DFT results

compound  symmetry  case  method  volume per atom [Å^3/atom]  experiment
cesium metaniobate (CsNbO3)  R3m  -  DFT-PBE  15.9  CsNbO3 (P21/c): volume = 18.67 Å³/atom (diffraction)
TiGe2O6  C2  -  DFT-PBEsol  15.2  -
nickel monoselenide (NiSe)  Fm-3m  +1.5% biaxial strain in the (001) plane  PET-OMAD-S (machine-learned potential)  15.0  unstrained NiSe (P63/mmc): volume = 15.51 Å³/atom (diffraction)
In6P5As  C222  -2.4% biaxial strain in the (001) plane  GFN1-xTB (tight binding)  26.3  -
GePb3C3Sn  Pm  +2% biaxial strain in the (100) plane  DFT-PBEsol  21.3  -
B2 rhodium aluminide  -  -  DFT (LDA)  12.8  -
CoAgB2  Amm2  -  DFT-PBEsol  9.8  -
B2 NiAl  Pm-3m  -  revPBE  12.3  volume = 11.96 Å³/atom (diffraction)